Calculated properties

Q: What does r²SCAN+rVV10 give for Br2Fe2S in C2/m?
A: The volume is 22.0 Å3/atom.

Task: estimate the r2SCAN meta-GGA result for perovskite InLaO3.
Answer: volume 14.1 Å3/atom
In the lab, it shows a volume of 13.97 Å³/atom (295 K, diffraction).

Task: estimate the r²SCAN+rVV10 result for BiCu4O4 in P1.
Answer: density 7.28 g cm⁻³, signed distance to the hull of all other phases (positive above) 67 meV per atom and cohesive energy per atom 4.15 eV atom⁻¹

Task: estimate the r²SCAN+U+V result for Cu3Cr2F17 in C2/m (element: Cr).
Answer: mean r2SCAN linear-response U 5.77 eV and average intersite interaction V with the ligands from r2SCAN linear-response theory 1.01 eV

Task: estimate the r²SCAN+rVV10 result for Al2GeSiTe6 in R3.
Answer: E_f -0.31 eV atom⁻¹

Task: estimate the HSE06 hybrid DFT result for Fe3O6Sc in C2/c.
Answer: highest magnetic moment on any atom 3.98 μ_B, magnetic polarization J 0.00 T and ferromagnetic stabilization energy relative to the lowest competing magnetic order -215 meV per magnetic atom

Q: What does r2SCAN meta-GGA give for Ir3Si4W in C2/m?
A: The E_f is -0.58 eV atom⁻¹.

Task: estimate the r2SCAN meta-GGA result for Pd3Si3Ti in Pnma.
Answer: magnetic moment 0.00 μ_B/atom